DFT results

compound & symmetry & system & method & remark & result & observed \\
\hline
tetragonal Mo2 Si8 Ta1 W1 & I$\bar{4}$m2 & - & AM05 & - & energy of formation -0.59 eV/atom & - \\
monoclinic ordered Cd$_{0.25}$Zn$_{0.75}$O & Pm & - & PBE & doubtful: it includes the strain energy of another functional's geometry & energy of formation -1.28 eV/atom & - \\
TaWO4 & Cmmm & - & PBEsol & - & density 10.45 g/cm³; mean distance to the nearest neighbour 1.993 Å; lattice constant a 7.008 Å; lattice constant b 7.044 Å; lattice constant c 2.762 Å; mean distance from the W site to its 6 nearest neighbours 2.020 Å & - \\
tetragonal Cr1 Hg1 Ni1 Zn1 & P4mm & at 8 gigapascals & PBE & - & density of states within about 0.2 eV of the Fermi level 0.472 states/eV per atom; mean Fermi velocity 4.160 10⁵ m/s; spin polarisation near the Fermi level -21.10 %; largest spin moment on one atom 3.066 μB & - \\
AlSb & Cmcm & -3% uniaxial strain along [010] & PBE & without LO-TO splitting & top optical phonon 240 cm-1 & unstrained AlSb (F-43m): highest zone-centre phonon 319 cm⁻¹ (infrared reststrahlen reflectivity) \\
SiGe & Pmma & -1.6% uniaxial strain along [001] & HSE06 & - & calculated band gap 0.90 eV & Si0.5Ge0.5 (alloy, amorphous): optical gap 1.43 eV (film, hydrogenated a-Si,Ge:H, about 50 at.% Ge, magnetron sputtered, Tauc plot) \\
rhombohedral In1 N7 Sc6 & R$\bar{3}$m & - & PET-OMat-S (machine-learned potential) & - & energy of formation -1.64 eV/atom & - \\
CeO2 & I41/amd & - & LDA & without LO-TO splitting & top optical phonon 484 cm-1 & CeO2 (fluorite, Fm-3m): highest zone-centre phonon 465 cm⁻¹ \\
tetragonal La2 Pb1 S4 & I$\bar{4}$2d & (110)-plane biaxial strain: -2.4%, cell clamped out of plane & PET-OMAD-S (machine-learned potential) & - & energy relative to the unstrained cell 11.88 meV/atom; mean in-plane stress, positive in tension -3.591 GPa & - \\
trigonal ordered Cd$_{0.5}$Zn$_{0.5}$S & P3m1 & - & PBE+D3 & - & calculated band gap 1.37 eV & - \\
tetragonal In1 N4 Sc2 Y1 & I$\bar{4}$m2 & -1.2% (110) biaxial strain & PBE & - & volume 12.6 Å³/atom & - \\
trigonal Hg1 Mn1 S1 Se1 & P3m1 & - & PBEsol & not the ground state & energy of formation -0.22 eV/atom & - \\